DFT results

[BEEF-vdW] AlB2-type TaB2 (P6/mmm): DOS near E_F (about ±0.4 eV) = 0.345 states/eV per atom, shear modulus (VRH average) = 202.3 GPa, Young's modulus (Voigt–Reuss–Hill average) = 497.4 GPa, C11 = 603.6 GPa, C12 = 147.3 GPa, C13 = 202.6 GPa; vs experiment: shear modulus = 228 GPa (powder), Young's modulus = 551 GPa
[mBEEF] hexagonal ScAlTe2 (P-6m2), 2:2 superlattice: DOS near E_F (about ±0.4 eV) = 0.493 states/eV per atom